First-principles data

Q: What does PBEsol+D3(BJ) give for MgI2 (R-3m) (+3% (0001) biaxial strain, out-of-plane dimension fixed) (remark: without LO-TO splitting)?
A: The highest-frequency Γ mode without LO–TO splitting is 267 cm^-1.

Task: estimate the PBEsol result for Hg6SeS2Te3 (P31m) (ε_biax = -2.25% in the (10-10) plane).
Answer: energy relative to the unstrained structure 5.413 meV atom⁻¹ and average in-plane stress (σ_xx + σ_yy)/2 (tensile > 0) -1.198 GPa

Q: What does PBE0 give for As2O3 (Pccn)?
A: The computed band-gap energy is 4.80 eV.
Experimentally, As2O3 (monoclinic, P21/c) has a band gap of 4.0 eV.

Q: What does SevenNet-l3i5 (machine-learned potential) give for NbTa2PO2 (Pm) (remark: doubtful: it relaxed to a cell whose proportions differ from the given one's by over 8%)?
A: The lowest zone-center optical phonon frequency (negative if imaginary) is 91.72 cm^-1.

Q: What does PBE give for LiOH (R3m)?
A: The computed band-gap energy is 4.63 eV.

Task: estimate the HSE06 result for Al2S3 (Cc) (lattice fixed to that of Ga2S3).
Answer: computed lowest direct bandgap 4.060 eV
Experiment gives unstrained Al2S3 (P61) a band gap of 4.1 eV.

Q: What does r2SCAN give for Ru (Im-3m)?
A: The V/N is 14.0 Å3/atom.
When Ru (P63/mmc) is measured, the volume is 13.55 Å³/atom (diffraction).

Task: estimate the PBE result for Ag3CuSn4 (P-3m1).
Answer: V/N 22.7 Å3/atom

Task: estimate the PBE result for GaInO3 (R-3) (ε_biax = +3.6% in the (0001) plane).
Answer: computed band-gap energy 0.94 eV
Experimentally, unstrained GaInO3 (β-Ga2O3 type, C2/m) has a band gap of 3.3 eV (approximate).

Q: What does PBE give for zinc-blende InP (F-43m)?
A: The computed lowest direct bandgap is 0.657 eV.
Experimentally, it has a band gap of 1.35 eV (300 K).

Q: What does PBEsol give for C14 Mn2Ta?
A: The V/N is 12.7 Å3/atom.
When it is measured, the volume is 13.26 Å³/atom (diffraction).

Q: What does SevenNet-0 (machine-learned potential) give for γ-AlTi (P4/mmm)?
A: The compression modulus is 112 GPa.
In the lab, AlTi (γ, P4/mmm) shows a bulk modulus of 111 GPa.

Task: estimate the non-SCC DFTB (tight binding) result for spinel Si3N4 (ε_biax = -1.5% in the (001) plane).
Answer: energy relative to the unstrained structure -6.396 meV atom⁻¹ and average in-plane stress (σ_xx + σ_yy)/2 (tensile > 0) 3.796 GPa

Task: estimate the PET-OMAD-S (machine-learned potential) result for Sb2AsPO10 (C2) (+0.75% uniaxial strain along [001]).
Answer: V/N 13.2 Å3/atom

Q: What does SevenNet-0 (machine-learned potential) give for Ni2NBr (P-6m2)?
A: The lowest zone-center optical phonon frequency (negative if imaginary) is -76.47 cm^-1.

Task: estimate the PBEsol result for Pd2Co2Fe3 (R3m).
Answer: total magnetic moment per atom 1.70 Bohr magnetons per atom